DFT results

In substituting for Sn (7-fold site) in Ru3Sn7 [Im-3m] (1 in 28) was studied in r²SCAN, where its computed gap between filled and empty levels equals 0.000 eV.
A phosphorus-on-oxygen substitution (site 6 of 8) in vanadium gallium oxide (V$_3$GaO$_8$) [P1] (1 of 24 replaced) was studied in PBEsol (remark: doubtful: the moment doesn't fit the electron count, so bands are partly filled on this k-mesh), where its net spin moment of the cell equals 4.778 μB and its largest spin moment on one atom equals 0.744 μB.
Within TASK, a neutral sulfur-site vacancy (6-fold site) in a sheet of Sb$_2$STe$_2$ (simulation box of 40 atoms) (remark: doubtful: the cells may differ in a second way, such as a distortion that only some of them made, so their differences needn't come from the stated change) is found to have an ionization energy of 5.45 eV.
Sc substituting for Hf in HfTiSe4 [P-3m1] (1 in 6) was studied in r²SCAN+D3(BJ), where its lattice constant a equals 3.652 Å, its lattice constant c equals 24.22 Å, its mean distance from the doped site to its 6 nearest neighbours equals 2.662 Å and its change in volume per atom equals -1.027 %.
Pb substituting for P (next to 3 P and 1 Ru) in α-RuP4 [P21/c] (1 in 24) was studied in r²SCAN, where its lattice constant a equals 4.749 Å, its lattice constant b equals 4.750 Å, its lattice constant c equals 7.183 Å, its mean distance from the doped site to its 4 nearest neighbours equals 2.535 Å and its change in volume per atom equals 3.145 %.
Within HSE06, the Mg-Y-Rh compound MgYRh [P$\bar{6}$2m] (remark: doubtful: it includes the strain energy of another functional's geometry) is found to have a formation energy of -0.76 eV per atom.
Within HSE06, HfZrTiNi4As2P2 [Pm] (remark: doubtful: it includes the strain energy of another functional's geometry) is found to have an energy of mixing from HfZrTiNi4As4 and HfZrTiNi4P4 in the Pm structure of -13.26 meV/atom.
Within r²SCAN+SOC, PdTeI [P4$_2$/mmc] is found to have a density of states within about 0.4 eV of the Fermi level of 0.457 states/eV per atom.
Within PBEsol, Fe substituting for Co (4-fold site) in Co5B2P [Fmmm] (1 in 20) (remark: doubtful: it relaxed to a cell whose proportions differ from the given one's by over 8%) is found to have a density of states within about 0.4 eV of the Fermi level of 0.964 states/eV per atom, a spin polarisation near the Fermi level of -23.27 %, a net spin moment of the cell of 8.172 μB and a largest spin moment on one atom of 1.125 μB.
A neutral antimony-site vacancy in Al$_3$Ga$_2$P$_3$Sb$_2$ [Imm2] (30-atom cell, chemical potentials of the pure elements) was studied in LDA (remark: doubtful: it includes the strain energy of another functional's geometry), where its formation energy equals 3.09 eV.
The (11$\bar{2}$0) face of Ni-In-Bi compound Ni$_2$In$_2$Bi [P3m1] (4.4 Å thin film) was studied in PBEsol, where its work function equals 4.17 eV.
Sb substituting for Cd (site 1 of 2) in MgCd3Se2Te2 [Cmm2] (1 in 12) was studied in HSE06, where its computed widest gap near the Fermi level equals 0.931 eV, its computed gap between filled and empty levels equals 0.707 eV, its net spin moment of the cell equals 1 μB and its largest spin moment on one atom equals 0.342 μB.
A lead-on-silver substitution in cobalt silver sulfide (Co$_2$AgS$_4$) [I4$_1$/amd] (1 of 4 replaced) was studied in HSE06, where its density of states within about 0.4 eV of the Fermi level equals 0.152 states/eV per atom.
Within vdW-DF3-opt2, Hf$_3$S$_4$SeTe [Cm] is found to have a density of states within about 0.2 eV of the Fermi level of 0.109 states/eV per atom.
A neutral iridium-site vacancy in antifluorite IrK$_2$Br$_6$ (simulation box of 36 atoms) was studied in r²SCAN+SOC, where its density of states within about 0.4 eV of the Fermi level equals 0.857 states/eV per atom.
RbBrF [I4/mmm] was studied in PET-MAD-S 1.6 (machine-learned potential), where its volume equals 26.7 Å³ per atom.
Within HSE06, the (010) face of lanthanum zinc gallium germanide (LaZn$_2$GaGe) [Imm2] (8.6 Å thin film) (remark: doubtful: it includes the strain energy of another functional's geometry) is found to have a surface energy of 0.89 J/m².
Within PET-OMat-S (machine-learned potential), a neutral cadmium-site vacancy (site 4 of 4) in Cd$_7$Se$_5$Te$_2$ [I$\bar{4}$m2] (28-atom cell, chemical potentials of the pure elements) is found to have a formation energy of 2.17 eV.
Within HSE06, scandium copper oxide (ScCu$_6$O$_8$) [Fm$\bar{3}$m] is found to have a density of states within about 0.4 eV of the Fermi level of 0.322 states/eV per atom.
Ba2BiTaO6 [C2/m] was studied in PBE0, where its computed widest gap near the Fermi level equals 4.248 eV and its computed gap between filled and empty levels equals 4.248 eV. In the lab, Ba2BiTaO6 (R-3) shows a band gap of 3.2 eV (film, 40 nm, optical absorption).
A neutral silicon-site vacancy (site 3 of 8) in tin silicide (SnSi$_2$) [Pm] (supercell of 24 atoms, under tin-rich conditions) was studied in HSE06 (remark: doubtful: it includes the strain energy of another functional's geometry), where its formation energy equals 2.39 eV.
Within TM, the (11$\bar{2}$0) face of strontium gold arsenide (SrAuAs) [P6$_3$/mmc] (8.9 Å thin film) is found to have an electron affinity of 3.25 eV.
Within r²SCAN, a germanium-on-nickel substitution in magnesium nickel oxide (MgNi$_2$O$_4$) [Cmcm] (1 of 12 replaced) is found to have a density of states within about 0.4 eV of the Fermi level of 0.159 states/eV per atom, a spin polarisation near the Fermi level of 93.62 %, a net spin moment of the cell of 12 μB and a largest spin moment on one atom of 1.327 μB.
Within vdW-DF-C09, the (100) face of rubidium silver oxide (RbAgO$_2$) [C2/c] (13.1 Å thin film) (remark: doubtful: it includes the strain energy of another functional's geometry) is found to have a surface energy of 0.59 J/m².
The (010) face of Ta-Co compound TaCo [Cmcm] (8.3 Å thin film) was studied in HISS, where its computed band gap equals 0.00 eV.
A (001)-oriented film of Fe-Pd-Ag compound Fe$_2$Pd$_6$Ag (thickness t ≈ 8 Å (ordered-cell indices), Ni substitution at the outermost Fe sites) was studied in MS0, where its density of states within about 0.2 eV of the Fermi level equals 0.610 states/eV per atom, its spin polarisation near the Fermi level equals -29.94 % and its largest spin moment on one atom equals 1.426 μB.
The (010) face of CdGeN$_2$ [Pna2$_1$] (3.4 Å thin film) was studied in HSEsol+SOC, where its electron affinity equals 3.83 eV.
Ni substituting for Fe in FeSi [Pm-3m] (1 in 16) was studied in PBEsol, where its substitution energy equals 0.99 eV.
The neutral calcium self-interstitial in Ca-Ag-Ga compound Ca$_6$AgGa$_5$ [Cmmm] (36-atom cell, chemical potentials of the pure elements) was studied in PET-OMAD-S (machine-learned potential), where its formation energy equals 1.74 eV.
The (101) surface of Hf4Ru5Sn [P4/mmm] (9.5 Å film) was studied in HISS, where its work function equals 3.50 eV.
Within PBEsol, AlKSeTe [I2$_1$2$_1$2$_1$] is found to have an electron effective mass of 0.24 electron masses.
A neutral nitrogen-site vacancy (next to 3 Ti and 1 W) in titanium tungsten nitride (TiWN$_2$) [P3m1] (32-atom cell, chemical potentials of the pure elements) was studied in PBEsol, where its formation energy equals 2.47 eV.